{"formula": "MgZn5O6", "sg": "P3m1", "xc": "PBEsol", "formation energy [eV/atom]": -1.67}
{"formula": "Cd1 Hg1 Se3 Zn1", "sg": "P3m1", "case": "cell parameters taken from CdHgZnS3", "xc": "HSE06", "calculated band gap [eV]": 1.17}
{"formula": "B2 MnAu", "case": "biaxial ε_∥ = -1.5%, (111) plane", "xc": "PBE", "lattice constant a [Å]": 3.183, "density [g/cm³]": 12.97, "mean distance to the nearest neighbour [Å]": 2.742, "shortest distance from Mn to its first shell of neighbours [Å]": 2.742, "longest distance from Mn to its first shell of neighbours [Å]": 2.802, "strain normal to the (111) plane [%]": 0.968, "observed": "unstrained MnAu (β, CsCl type, Pm-3m): a = 3.255 Å"}
{"formula": "ordered In0.25Ga0.75As", "sg": "Cm", "xc": "PBEsol", "density [g/cm³]": 5.396, "mean distance to the nearest neighbour [Å]": 2.471, "lattice constant a [Å]": 15.13, "lattice constant b [Å]": 4.062, "lattice constant c [Å]": 7.047, "β of the conventional cell [°]": 117.6}
{"formula": "As5 O9 Rb3", "sg": "P31m", "case": "cell parameters taken from Cs3As5O9", "xc": "HSE06@PBE", "calculated band gap [eV]": 4.19}
{"formula": "Ba2 Cu1 Hg1 O4", "sg": "P4/mmm", "case": "biaxial ε_∥ = -3%, (001) plane", "xc": "LDA", "lattice constant a [Å]": 3.688, "lattice constant c [Å]": 9.625, "density [g/cm³]": 7.645, "mean distance to the nearest neighbour [Å]": 2.090, "shortest distance from O to its first shell of neighbours [Å]": 1.844, "longest distance from O to its first shell of neighbours [Å]": 1.955, "observed": "unstrained Ba2 Cu1 Hg1 O4 (Hg-1201, P4/mmm): a = 3.883 Å"}
{"formula": "In1 P1 Pt2 Y1", "sg": "P4/nmm", "case": "under an applied pressure of 10 GPa", "xc": "LDA+SOC", "density of states within about 0.2 eV of the Fermi level [states/eV per atom]": 0.530}
{"formula": "Ta3 W5", "sg": "Pmmm", "xc": "LDA", "volume [Å³/atom]": 16.0}
{"formula": "InGaPAs", "sg": "R3m", "xc": "PBE", "formation energy [eV/atom]": -0.27}
{"formula": "Ca1 O18 W6", "sg": "P6/mmm", "xc": "PET-MAD-S 1.6 (machine-learned potential)", "lowest optical phonon at the zone centre (negative if imaginary) [cm⁻¹]": -160.6}
{"formula": "MnP-type nickel monosilicide", "case": "uniaxially strained by -1.2% along [001]", "xc": "LDA", "volume [Å³/atom]": 11.5, "observed": "unstrained NiSi (Pnma): volume = 12.15 Å³/atom (diffraction)"}
{"formula": "Hf1 O6 Pb2 Sn1", "sg": "Fm-3m", "xc": "PBEsol", "volume [Å³/atom]": 13.7}
{"formula": "Fe1 Ge2 Mn1", "sg": "P21", "case": "uniaxially strained by -0.8% along [100]", "xc": "PBE", "volume [Å³/atom]": 13.0}
{"formula": "Ge2Bi2Te5", "sg": "Cm", "case": "-0.8% biaxial strain in the (001) plane", "xc": "PET-OMat-S (machine-learned potential)", "volume [Å³/atom]": 33.8}
{"formula": "EuPdCdZn", "sg": "F-43m", "xc": "MACE-MPA-0 (machine-learned potential)", "bulk modulus [GPa]": 52}
{"formula": "ordered Sn0.5625Si0.4375", "sg": "Cm", "case": "biaxial ε_∥ = +1.2%, (001) plane", "xc": "PBEsol", "longest distance from Si to its first shell of neighbours [Å]": 2.656, "strain normal to the (001) plane [%]": -1.177}
{"formula": "Fe1 Pd2 Pt1", "sg": "Pmmm", "xc": "PBEsol", "volume [Å³/atom]": 14.1}
{"formula": "Hf1 S5 Se1 Zr2", "sg": "P3m1", "case": "[1-100]–[11-20] shear strain: +6.75%", "xc": "PBE+D3(BJ)", "mean distance to the nearest neighbour [Å]": 2.539, "shortest distance from Hf to its first shell of neighbours [Å]": 2.517, "longest distance from Hf to its first shell of neighbours [Å]": 2.577}
{"formula": "Hf1 S4 Sn1", "case": "2D form, uniaxial ε = +4.5% along the shortest lattice translation", "xc": "LDA", "electron affinity [eV]": 6.42}
{"formula": "As2 Ga3 P1", "sg": "P3m1", "case": "biaxial ε_∥ = -1.5%, (0001) plane", "xc": "GFN1-xTB (tight binding)", "energy relative to the unstrained cell [meV/atom]": 4.464, "mean in-plane stress, positive in tension [GPa]": -2.089}
{"formula": "ordered Sn0.25Ge0.75", "sg": "P63mc", "case": "biaxial ε_∥ = +0.5%, (0001) plane", "xc": "r2SCAN", "lowest optical phonon at the zone centre (negative if imaginary) [cm⁻¹]": 41.73}
{"formula": "Sb4Bi3Br3", "sg": "C2/m", "case": "on the lattice of Sb4Bi3Cl3", "xc": "PBE", "mean distance to the nearest neighbour [Å]": 2.967, "mean distance from the Br site to its first shell of neighbours [Å]": 3.071}
{"formula": "Cu1 Pd1 Sc2 V2", "sg": "P4/mmm", "xc": "PBEsol", "formation energy [eV/atom]": -0.02}
{"formula": "C4 Ti2 W1 Zr1", "sg": "R-3m", "case": "ε_biax = +3% in the (0001) plane, all other strains zero", "xc": "PBEsol", "mean distance to the nearest neighbour [Å]": 2.228, "shortest distance from Ti to its first shell of neighbours [Å]": 2.218, "longest distance from Ti to its first shell of neighbours [Å]": 2.233}